First-principles data

When the (010) surface of Cu3O2F2 (P21/c) (6.0 Å film) is calculated with HSE, the surface energy per unit area is 0.7 J/m².

We ran r2SCAN+D3(BJ) on N(S) (site 5 of 6) in trigonal hafnium zirconium platinum sulfide (HfZrPtS6) (P3m1) (1 in 24) and found that its unit-cell edge length a is 3.593 Å, its lattice parameter c is 16.84 Å, its average distance from the dopant site to its 3 nearest neighbors is 2.131 Å and its ΔV_atom/V_atom is -1.284 %.

When Ag(Ge) in D03 Fe3Ge (1 in 8) is calculated with r²SCAN, the unit-cell edge length a is 5.792 Å, the average distance from the dopant site to its 8 nearest neighbors is 2.561 Å and the ΔV_atom/V_atom is 2.084 %.

When the (11-20) surface of CsRbPtC2 (P3m1) (8.2 Å film) is calculated with HSE, the average nearest-neighbor distance is 2.119 Å, the extent of the slab's atomic coordinates along the surface normal is 5.825 Å and the separation of the closest pair of atoms is 1.259 Å.

We ran r²SCAN on trigonal strontium rhodium oxide (SrRh2O6) (P-31m) and found that its ΔE_f is -1.3 eV atom⁻¹.

When monoclinic La8As3PSe4 (C2) is calculated with GGA-PBEsol, the near-Fermi-level density of states (DOS, window half-width ≈ 0.4 eV) is 0.416 states/eV per atom and the energy relative to the composition-weighted average of La2AsSe and La2PSe in their C2/c forms is 0.546 meV atom⁻¹.

When the (11-20) surface of RbLi2AcBi2 (P-3m1) (9.8 Å film) is calculated with HSE, the ionisation energy is 3.6 eV.

We ran GGA-PBEsol on Pd(Cd) in stannite-type Cu2CdGeTe4 (1 in 4) and found that its ΔE_sub is 0.5 eV.

We ran OFR2 on monoclinic In2Al2N3P (Pm) and found that its near-Fermi-level density of states (DOS, window half-width ≈ 0.4 eV) is 0.054 states/eV per atom.

When chalcopyrite silver indium sulfide is calculated with GGA-PBEsol, the unit-cell edge length a is 5.804 Å and the lattice parameter c is 11.33 Å. As measured, it has a = 5.828, c = 11.19 Å (chalcopyrite, L.T., 298 K).

We ran HISS+SOC on the (001) surface of Sr2Pb (Pnma) (15.1 Å film) and found that its ionisation energy is 2.6 eV.

When Zr(Hf) in hexagonal intermetallic HfCuSn (P63mc) (1 in 12) is calculated with r2SCAN-L (remark: doubtful: it includes the strain energy of another functional's geometry), the ΔE_sub is -0.4 eV.

We ran HSE on a (1 1 0) slab of tetragonal intermetallic Pt5PdCu4 (P4/mmm) (5.8 Å film) and found that its workfunction is 5.2 eV.

When Mo(Ta) in tetragonal intermetallic MgTa2Pd9 (P4/mmm) (1 in 8) is calculated with r²SCAN, the unit-cell edge length a is 3.932 Å, the lattice parameter c is 11.80 Å, the average distance from the dopant site to its 12 nearest neighbors is 2.782 Å and the ΔV_atom/V_atom is 0.015 %.

We ran r²SCAN on the (100) surface of BaAg2BiAs (P4/nmm) (7.0 Å film) and found that its surface energy per unit area is 0.6 J/m².

We ran GGA-PBEsol on tetragonal intermetallic MnAu3 (I4/mmm) and found that its aggregate compressional wave velocity V_P is 3.525 km/s, its speed of sound (shear waves, polycrystal) is 1.434 km/s and its θ_D from elastic constants is 190.6 K.

We ran GGA-PBEsol on neutral V(Pt) in hexagonal intermetallic Zr3Ti2Pt3 (P63/mcm) (32-atom cell, from the pure elements) and found that its E_form is 4.2 eV.

We ran HSE on the (10-10) surface of BaV2CoO8 (P-3) (4.5 Å film) (remark: doubtful: this k-mesh is coarse for a metal) and found that its ionisation energy is 8.4 eV.

When the (100) surface of PtPd8Zn2 (C2/m) (20.1 Å film) is calculated with DFT-LDA (remark: doubtful: it includes the strain energy of another functional's geometry), the surface energy per unit area is 2.4 J/m².

We ran GGA-PBEsol on RuZn2Si (P63/mmc) and found that its volume per atom is 14 Å^3/atom.

When cubic Ce2SO3 (Pn-3m) is calculated with HSE, the volume per atom is 16 Å^3/atom.

When SrPb2B3P3O15 (C2) is calculated with GGA-PBEsol (remark: doubtful), the electron effective mass m* is 1.47 m_0.

When triclinic GaSO3H (P-1) is calculated with vdW-DF-cx, the electron effective mass m* is 0.90 m_0.

We ran r2SCAN+SOC on Zr(Ta) in orthorhombic intermetallic TaNb2Ru5 (Pbam) (1 in 4) and found that its near-Fermi-level density of states (DOS, window half-width ≈ 0.4 eV) is 0.537 states/eV per atom.

We ran HSE on monoclinic intermetallic Ni3Al2AgCu9 (Cm) and found that its near-Fermi-level density of states (DOS, window half-width ≈ 0.4 eV) is 0.323 states/eV per atom.

We ran vdW-DF-cx on Cd5InHg2Zn4S12 (P3m1) (middle pair) (remark: doubtful: it includes the strain energy of another functional's geometry) and found that its energy of the pair relative to the two isolated defects is 0.045 eV.

We ran GGA-PBEsol on A15 Nb3Ga and found that its compression modulus is 178 GPa. Measurements on Nb3Ga (Pm-3n) find a bulk modulus of 198 GPa (powder).

When a (1 1 0) slab of tetragonal intermetallic ScAg8 (I4/mmm) (12.2 Å film) is calculated with HSE, the workfunction is 4.0 eV.

We ran GGA-PBEsol on S(N) (next to 4 Cr, 1 Mo and 1 Ta) in tetragonal tantalum molybdenum chromium nitride (TaMo2CrN2) (P4mm) (1 in 8) and found that its ΔE_sub is 1.3 eV.

When neutral N(i) in hexagonal tantalum niobium vanadium nitride (Ta2Nb2VN5) (P-6m2) (40-atom cell) is calculated with PBEsol+DMFT, the largest persistent d-electron local moment in the paramagnet is 0.179 μB and the maximum instantaneous local moment of a d shell is 1.724 μB.

We ran HSE12s on a (1 0 0) slab of tetragonal intermetallic Ag3Cu4 (I4/mmm) (7.1 Å film) and found that its near-Fermi-level density of states (DOS, window half-width ≈ 0.2 eV) is 0.243 states/eV per atom.

When orthorhombic tantalum niobium germanide (TaNbGe) (Pnma) is calculated with HSE03, the near-Fermi-level density of states (DOS, window half-width ≈ 0.4 eV) is 0.325 states/eV per atom.